monoclinic V$_{5}$S$_{8}$ (space group C2/m, #12) / r2SCAN meta-GGA / density of states N(E) averaged over approximately E$_{F}$ ± 0.4 eV: 0.333 states/eV per atom / spin polarization near E$_{F}$: 84.61 % / maximum site-projected spin moment: 1.902 Bohr magnetons; vs measured: ordered moment = 1.5 μB (for V, neutron diffraction)
Ca2Ta2NiPd11 (space group I4/mmm) / DFT (PBEsol) / density of states N(E) averaged over approximately E$_{F}$ ± 0.4 eV: 0.637 states/eV per atom / enthalpy of mixing ΔH$_{mix}$ from the P4/mmm end members CaTaPd$_{6}$ and CaTaNi$_{6}$: 35.84 meV/atom
tetragonal Mg$_{2}$AgGa$_{8}$ (space group P4/mmm, #123), neutral antisite Ga on the Mg sublattice, cell size N$_{atoms}$ = 33 / MS-PBEl / density of states N(E) averaged over approximately E$_{F}$ ± 0.4 eV: 0.367 states/eV per atom
B2 VRu, Nb substituting for vanadium, 1 of 16 replaced / r2SCAN+SOC / density of states N(E) averaged over approximately E$_{F}$ ± 0.4 eV: 1.425 states/eV per atom
tetragonal Hf$_{2}$Ni$_{2}$Sn(100) surface (space group P4$_{2}$/mnm, #136), t$_{film}$ = 10.5 Å / r2SCAN+rVV10 / density of states N(E) averaged over approximately E$_{F}$ ± 0.4 eV: 0.618 states/eV per atom
tetragonal HfTaV$_{2}$Ge$_{2}$ (space group P4mm, #99) / r2SCAN+SOC / density of states N(E) averaged over approximately E$_{F}$ ± 0.4 eV: 0.419 states/eV per atom
triclinic TaMo$_{3}$Se$_{6}$Te$_{2}$ (space group P1, #1) / rev-vdW-DF2 / density of states N(E) averaged over approximately E$_{F}$ ± 0.4 eV: 0.381 states/eV per atom
monoclinic Sc$_{5}$Pd$_{4}$Si$_{6}$ (space group C2/m, #12), Ti substituting for Sc (12-fold site), 1 of 10 replaced / HSE06 hybrid DFT / density of states N(E) averaged over approximately E$_{F}$ ± 0.4 eV: 0.222 states/eV per atom
tetragonal ordered MgIn$_{0.5}$Ga$_{0.5}$ (space group P4/mmm, #123) / DFT-LDA / density of states N(E) averaged over approximately E$_{F}$ ± 0.4 eV: 0.388 states/eV per atom
Ta2PdS6 (space group C2/m), V substituting for Ta, 25% V / r2SCAN+D3(BJ) / density of states N(E) averaged over approximately E$_{F}$ ± 0.4 eV: 0.141 states/eV per atom
rhombohedral La$_{8}$AsSe$_{4}$S$_{3}$ (space group R-3m, #166) / DFT (PBEsol) / density of states N(E) averaged over approximately E$_{F}$ ± 0.4 eV: 0.513 states/eV per atom
tetragonal Co$_{4}$Pt$_{5}$Zn (space group P4/mmm, #123), Fe substituting for Pt (site 1 of 3), 20% Fe doping / r2SCAN-L / density of states N(E) averaged over approximately E$_{F}$ ± 0.4 eV: 0.744 states/eV per atom / spin polarization near E$_{F}$: -54.77 % / net μ$_{spin}$ per cell: 11.43 Bohr magnetons / maximum site-projected spin moment: 2.783 Bohr magnetons
trigonal W$_{2}$C (space group P-31m, #162), Mo substituting for W, 1 of 18 replaced / SG4 / density of states N(E) averaged over approximately E$_{F}$ ± 0.4 eV: 0.555 states/eV per atom
monoclinic BaAg$_{6}$In$_{6}$ (space group C2/m, #12), neutral antisite Ba on the In sublattice (site 1 of 3), cell size N$_{atoms}$ = 26 / HSE06 hybrid DFT / density of states N(E) averaged over approximately E$_{F}$ ± 0.4 eV: 0.308 states/eV per atom
MgZnRhO4 (space group Imma) / DFT (PBEsol) / density of states N(E) averaged over approximately E$_{F}$ ± 0.4 eV: 0.556 states/eV per atom / spin polarization near E$_{F}$: -22.76 % / maximum site-projected spin moment: 0.361 Bohr magnetons
hexagonal Rh$_{3}$Co$_{7}$ (space group P-6m2, #187), Zn substituting for Co (site 3 of 4), 14.3% Zn doping / HSEsol (remark: doubtful: the run may have ended in a false, metastable or unconverged electronic or spin state) / density of states N(E) averaged over approximately E$_{F}$ ± 0.4 eV: 0.416 states/eV per atom / spin polarization near E$_{F}$: -32.85 % / net μ$_{spin}$ per cell: 13.49 Bohr magnetons / maximum site-projected spin moment: 2.182 Bohr magnetons
orthorhombic BaZn$_{2}$ (space group Imma, #74), La substituting for Ba, 1 of 8 replaced / BLYP / density of states N(E) averaged over approximately E$_{F}$ ± 0.4 eV: 0.693 states/eV per atom
trigonal Ca$_{3}$AuIn$_{3}$Ge$_{2}$ (space group P31m, #157), neutral H in an interstitial position, cell size N$_{atoms}$ = 27 / SCAN+rVV10 / density of states N(E) averaged over approximately E$_{F}$ ± 0.4 eV: 0.215 states/eV per atom
trigonal ordered TaMoS$_{2.5}$Se$_{1.5}$ (space group P3m1, #156), neutral Se vacancy (site 2 of 3), cell size N$_{atoms}$ = 48 / r2SCAN+SOC (remark: doubtful: the cells may differ in a second way, such as a distortion that only some of them made, so their differences needn't come from the stated change) / density of states N(E) averaged over approximately E$_{F}$ ± 0.4 eV: 0.380 states/eV per atom
tetragonal Nb$_{5}$Si$_{3}$ (space group I4/mcm, #140) / r2SCAN meta-GGA / density of states N(E) averaged over approximately E$_{F}$ ± 0.4 eV: 0.394 states/eV per atom
antiperovskite Co$_{3}$SnC, As substituting for Sn, 1 of 7 replaced / DFT (PBEsol) (remark: doubtful: the average over energy may be far from the value at the Fermi level itself, and can even change the other way) / density of states N(E) averaged over approximately E$_{F}$ ± 0.4 eV: 0.861 states/eV per atom
Gd2Au2Sn (space group P4/mbm) / BEEF-vdW / density of states N(E) averaged over approximately E$_{F}$ ± 0.4 eV: 1.280 states/eV per atom / spin polarization near E$_{F}$: -61.63 % / maximum site-projected spin moment: 6.755 Bohr magnetons
tetragonal MgYSn$_{2}$ (space group I4/mmm, #139), neutral antisite Mg on the Sn sublattice, cell size N$_{atoms}$ = 36 / r2SCAN meta-GGA / density of states N(E) averaged over approximately E$_{F}$ ± 0.4 eV: 0.472 states/eV per atom
rhombohedral VTa$_{2}$NbC$_{4}$ (space group R3m, #160), neutral vanadium vacancy, cell size N$_{atoms}$ = 32 / TM / density of states N(E) averaged over approximately E$_{F}$ ± 0.4 eV: 0.344 states/eV per atom
orthorhombic CaMgIn (space group Pnma, #62) / AM05 / density of states N(E) averaged over approximately E$_{F}$ ± 0.4 eV: 0.613 states/eV per atom
trigonal MgYIn (space group P31m, #157), Al substituting for Mg, 1 of 9 replaced / SOGGA / density of states N(E) averaged over approximately E$_{F}$ ± 0.4 eV: 0.438 states/eV per atom
BaMgAgGe2 (space group I-4m2), As substituting for Ge, 1 in 10 / DFT (PBEsol) / density of states N(E) averaged over approximately E$_{F}$ ± 0.4 eV: 0.265 states/eV per atom
SrNiSnSi (space group Pm) / optB86b-vdW / density of states N(E) averaged over approximately E$_{F}$ ± 0.4 eV: 0.476 states/eV per atom
hexagonal CaPt$_{3}$Al$_{2}$ (space group P6/mmm, #191), neutral Ca self-interstitial, cell size N$_{atoms}$ = 36 / r2SCAN+SOC / density of states N(E) averaged over approximately E$_{F}$ ± 0.4 eV: 0.277 states/eV per atom
tetragonal Fe$_{2}$PtAl$_{3}$ (space group P4/mmm, #123) / r2SCAN meta-GGA / density of states N(E) averaged over approximately E$_{F}$ ± 0.4 eV: 0.708 states/eV per atom / spin polarization near E$_{F}$: -19.94 % / maximum site-projected spin moment: 0.149 Bohr magnetons
trigonal TiNb$_{7}$Al$_{4}$C$_{4}$ (space group P3m1, #156), Ge substituting for C (site 2 of 4), 6.25% Ge doping / r2SCAN meta-GGA / density of states N(E) averaged over approximately E$_{F}$ ± 0.4 eV: 0.352 states/eV per atom
tetragonal CuCoAs (space group P4/nmm, #129), neutral As vacancy, cell size N$_{atoms}$ = 24 / DFT-LDA / density of states N(E) averaged over approximately E$_{F}$ ± 0.4 eV: 0.549 states/eV per atom / net μ$_{spin}$ per cell: 0.000 Bohr magnetons / maximum site-projected spin moment: 0.000 Bohr magnetons